With SevenNet-0 (machine-learned potential), we obtain for orthorhombic Ba2SrCaP2O (Immm, No. 71) a polycrystalline transverse sound velocity of 2.270 km s⁻¹ and a θD from the mean sound velocity of 250.7 K.
With HSE06, we obtain for Br substituting for Cl (6-fold site) in Cs2InCl5 (P4/mmm) (1 in 20) a theoretical largest gap near EF of 4.244 eV and a theoretical occupied-unoccupied gap of 4.244 eV.
Calculations on hexagonal BaHfAu2Ga2 (P-6m2, No. 187) with PET-OMAD-S (machine-learned potential) yield a G_Hill of 36.66 GPa, a Young's modulus (Voigt–Reuss–Hill average) of 94.81 GPa, a c11 of 166.8 GPa, a c12 of 72.73 GPa, a c13 of 35.70 GPa and a c33 of 101.3 GPa.
With r2SCAN, we obtain for the Pd_{V} defect (7-fold site) in tetragonal V5S4 (I4/m, No. 87) (site fraction 1/15) a substitution energy of 1.67 eV.
With HSE06, we obtain for a neutral N interstitial in Ir2InO6 (P-31m) (27-atom cell, from the pure elements) (remark: doubtful: it includes the strain energy of another functional's geometry) a formation energy of 2.95 eV.
Calculations on KNaC2 (Pnma) with PBEsol yield an average volume per atom of 18.8 Å³/atom.
Calculations on monoclinic RhAgTe4 (P2/m, No. 10) with r2SCAN yield a DOS within ~0.2 eV of EF of 0.320 states/eV per atom.
With HSE06, we obtain for In substituting for Si (site 1 of 2) in kyanite (Al2SiO5) (P-1) (1 in 4) an a of 5.669 Å, a b-axis length of 7.332 Å, a c-axis length of 7.970 Å, an average bond length at the dopant site (4 nearest neighbors) of 1.992 Å and a change in average atomic volume of 5.536 %.
With PBEsol, we obtain for the Al_{Si} defect (4-fold site) in orthorhombic La2Cu4ZnSi3 (C222, No. 21) (site fraction 1/9) a DOS within ~0.4 eV of EF of 0.444 states/eV per atom.
Calculations on zinc-blende InAs (F-43m, No. 216) with r²SCAN0 yield a theoretical largest gap near EF of 1.308 eV and a theoretical occupied-unoccupied gap of 1.308 eV. As measured, InAs (F-43m) has a band gap of 0.36 eV (zinc blende).
With PBEsol, we obtain for a (100) film of CrP2 (about 7 Å thick, with W for the outermost Cr) a work function φ of 4.62 eV.
Calculations on the (100) surface of YAuCuSi2 (I-4m2) (12.1 Å film) with PBEsol yield a surface formation energy of 1.58 J/m^2.
Calculations on a neutral Al vacancy (site 2 of 4) in Ga2Al4N3P3 (Cm) (48-atom cell) with PBEsol yield a theoretical occupied-unoccupied gap of 0.000 eV.
With r2SCAN, we obtain for the neutral S_{Se} defect (site 3 of 7) in trigonal Sn2Pt3S3Se7 (P3m1, No. 156) (cell size N_atoms = 45) a DOS within ~0.4 eV of EF of 0.114 states/eV per atom.
Calculations on the Ce_{Gd} defect in hexagonal GdCuO2 (P6_3/mmc, No. 194) (site fraction 1/8) with PBEsol+SOC (remark: doubtful) yield a net spin magnetization integrated over the cell of 49.33 μB, a maximum site-projected spin moment of 6.709 μB and a maximum on-site orbital magnetic moment (absolute value) of 0.405 μB.
Calculations on the (10-10) surface of Zr2Fe3Si (P63/mmc) (4.3 Å film) with r²SCAN+rVV10 yield a work function φ of 3.80 eV.
Calculations on the neutral Va_{B} defect (site 1 of 2) in monoclinic Ca4PrB3O10 (Cm, No. 8) (36-atom supercell, referenced to the pure elements) with mBEEF (remark: doubtful: it includes the strain energy of another functional's geometry) yield a formation energy of 7.95 eV.
With HSE06+D3, we obtain for a free-standing 2D crystal of orthorhombic ordered MoS1.5Se0.5 (Pmc2_1, No. 26) (3-layer-thick film) a theoretical band gap of 1.28 eV. Experimentally, MoS1.5Se0.5 (alloy, P63/mmc) has an optical gap of 1.79 eV (1 layer, photoluminescence).
Calculations on HfTiNi2 (P21/m) with MACE-MPA-0 (machine-learned potential) yield a G_Hill of 34.70 GPa, a Young's modulus (Voigt–Reuss–Hill average) of 95.21 GPa, a Hill-averaged Poisson ratio of 0.372, a longitudinal sound velocity vl (polycrystalline) of 4.235 km s⁻¹, a polycrystalline transverse sound velocity of 1.914 km s⁻¹ and a θD from the mean sound velocity of 260.2 K.
Calculations on the (001) monoclinic Hf3Zr2Ti2N7 surface (C2/m, No. 12) (13.9 Å thin film) with PBEsol yield a work function φ of 2.53 eV.
With r2SCAN, we obtain for the Pb_{Si} defect (site 1 of 4) in orthorhombic Si2CGe (Pmc2_1, No. 26) (site fraction 1/16) (remark: doubtful: the cell, or its vacuum, may be too small for this result) a substitution energy of 2.11 eV.
Calculations on the (010) monoclinic ordered NaCl0.8Br0.2 surface (C2/m, No. 12) (4.0 Å thin film) with PBEsol+D3(BJ) yield an E_vac − E_VBM of 6.38 eV.
With HISS, we obtain for KAuS3 (C2/c) a theoretical largest gap near EF of 3.220 eV and a theoretical occupied-unoccupied gap of 3.220 eV.
Calculations on the (100) surface of Ir2CoNi (I-4m2) (7.2 Å film) with HSEsol yield a total magnetic moment per atom of 0.93 μ_B/atom.
Calculations on the Al_{Ga} defect in trigonal LaY2Ga6 (P-31m, No. 162) (site fraction 1/18) with r2SCAN yield an a of 7.319 Å, a c-axis length of 4.258 Å, an average bond length at the dopant site (3 nearest neighbors) of 2.449 Å and a change in average atomic volume of 0.337 %.
Calculations on a neutral Hf-on-Zr antisite in Ca2HfZrSb4 (P2/m) (32-atom cell, from the pure elements) with PET-OMat-S (machine-learned potential) yield a formation energy of 0.30 eV.
Calculations on the neutral N_{i} defect in tetragonal Ti3Si2 (P4/mbm, No. 127) (30-site supercell, μ_Ti at the Ti-rich limit) with HSE06 (remark: doubtful: it includes the strain energy of another functional's geometry) yield a formation energy of -2.36 eV.
With PET-MAD-S 1.6 (machine-learned potential), we obtain for the neutral Va_{Se} defect in hexagonal Hf4AlC2Se (P-6m2, No. 187) (32-atom supercell, referenced to the pure elements) a formation energy of 3.66 eV.
With r2SCAN, we obtain for the Se_{Te} defect in rhombohedral Cu3TeS3F (R3m, No. 160) (site fraction 1/4) an a of 7.142 Å, a c-axis length of 9.937 Å, an average bond length at the dopant site (3 nearest neighbors) of 2.266 Å and a change in average atomic volume of -1.041 %.
Calculations on the (010) orthorhombic Ti3B4 surface (Immm, No. 71) (8.1 Å thin film) with PBEsol yield a theoretical band gap of 0.00 eV.
With r2SCAN, we obtain for the neutral Fe_{Mn} defect in orthorhombic MnFeB2 (Amm2, No. 38) (cell size N_atoms = 24) a mean outward NN displacement Δr around the defect of -0.002 Å and a maximum host-atom displacement Δr_max of 0.008 Å.
Calculations on the (010) orthorhombic NaGaO2 surface (Pna2_1, No. 33) (3.6 Å thin film) with PBEsol+D3 yield an E_vac − E_VBM of 5.25 eV.